At the HSE06 hybrid DFT level, V2Co3 (space group Immm, No. 71) (at 12 GPa) (remark: doubtful: it relaxed to a cell whose proportions differ from the given one's by over 8%) shows a lowest optical-branch frequency at the BZ center (negative for an imaginary mode) of -26.55 cm-1.
According to r2SCAN meta-GGA, La2Ge2S (space group R-3m, No. 166) has a near-Fermi-level density of states (DOS, window half-width ≈ 0.2 eV) of 0.334 states/eV per atom.
According to r²SCAN+SOC, MgRhPdGa (space group F-43m) has a near-Fermi-level density of states (DOS, window half-width ≈ 0.2 eV) of 0.419 states/eV per atom and a Fermi velocity averaged over the Fermi surface of 5.341 10⁵ m/s.
At the optB86b-vdW level, In3Al2AsN2P2 (space group Cm, No. 8) (remark: doubtful: it includes the strain energy of another functional's geometry) shows a mixing energy relative to In3Al2N3P2 and In3Al2As3P2 in the Cm structure of 63.77 meV per atom.
At the DFT (PBEsol) level, Fe6AlGe (space group P4/mmm, No. 123) shows an elastic stiffness constant C13 of 176.0 GPa, an elastic stiffness constant C33 of 249.6 GPa, an elastic stiffness constant C44 of 135.8 GPa, a maximum local spin moment of 2.317 μ_B, a ν (Hill average) of 0.325 and a longitudinal wave velocity of the polycrystalline aggregate of 6.277 km s⁻¹.
According to DFT (PBEsol), Ba2AuP (space group Fm-3m) (-1.5% biaxial strain in the (111) plane) (remark: doubtful) has a mean electronic dielectric constant ε_∞ of 20.43 and a directionally averaged long-wavelength refractive index of 4.520.
According to DFT-LDA, HfRhBi (space group F-43m) has an E_f of -0.70 eV/atom.
At the optPBE-vdW level, Sb4Se3 (space group R-3m) shows a lowest optical-branch frequency at the BZ center (negative for an imaginary mode) of 26.31 cm-1.
According to r²SCAN+SOC, nickel metasilicate (space group R-3, No. 148) has a maximum local spin moment of 1.673 μ_B and a largest single-atom μ_orb (magnitude) of 0.079 μ_B.
At the SevenNet-l3i5 (machine-learned potential) level, TiV2C2 (space group Immm, No. 71) shows a volume per atom of 11.1 Å^3/atom.
At the optB88-vdW level, BeCd3S2Te2 (space group Cm, No. 8) (remark: doubtful: it includes the strain energy of another functional's geometry) shows an E_f of -0.56 eV/atom.
At the DFT (PBEsol) level, Sc2Se (space group P63/mmc) shows a calculated band gap of 0.00 eV.
At the HSE03 level, BaCu2As2 (space group P4/nmm, No. 129) shows a calculated band gap of 0.00 eV.
At the DFT (PBEsol) level, Ga2S2Te (space group I41md, No. 109) (+1.5% biaxial strain in the (110) plane, other dimensions held) shows a lowest optical-branch frequency at the BZ center (negative for an imaginary mode) of 44.16 cm-1, a mean electronic dielectric constant ε_∞ of 6.591 and a directionally averaged long-wavelength refractive index of 2.567.
According to EAM (force field), TiCoCuAl (space group Pmmm) (remark: doubtful: it relaxed to a cell whose proportions differ from the given one's by over 8%) has a volume per atom of 14.3 Å^3/atom.
At the HSE06 hybrid DFT level, WRu3Si4 (space group R3, No. 146) shows a compression modulus of 239 GPa.
According to PET-OMAD-S (machine-learned potential), Au2Ag2SnSb (space group R3m, No. 160) has a volume per atom of 22.0 Å^3/atom.
According to SevenNet-l3i5+D3(BJ) (machine-learned potential), CaZr2TeO8 (space group Cmmm, No. 65) has a compression modulus of 169 GPa.
According to SevenNet-l3i5 (machine-learned potential), magnesium orthogermanate (space group Imma, No. 74) has a compression modulus of 140 GPa. Experiment gives Mg2GeO4 (Pnma) a bulk modulus of 124.6 GPa (powder, synchrotron XRD in a diamond-anvil cell).
At the HSE06 hybrid DFT level, Cd2BeS2Te (space group P3m1, No. 156) shows an E_f of -0.54 eV/atom.
At the DFT (PBEsol) level, MgLa2O4 (space group Imma) shows a volume per atom of 15.5 Å^3/atom.
According to r2SCAN meta-GGA, HgZn4S4Se (space group R3m, No. 160) has a volume per atom of 21.3 Å^3/atom.
At the rVV10 level, HfVS2Te2 (space group P-6m2, No. 187) (on the lattice of HfMoS2Te2) shows a lowest optical-branch frequency at the BZ center (negative for an imaginary mode) of 19.58 cm-1.
At the r2SCAN meta-GGA level, MgBeSn2As4 (space group I-4, No. 82) shows an elastic stiffness constant C13 of 45.16 GPa, an elastic stiffness constant C33 of 96.63 GPa, an elastic stiffness constant C44 of 43.31 GPa, a ν (Hill average) of 0.267, a longitudinal wave velocity of the polycrystalline aggregate of 4.693 km s⁻¹ and an aggregate shear-wave velocity V_S of 2.646 km s⁻¹.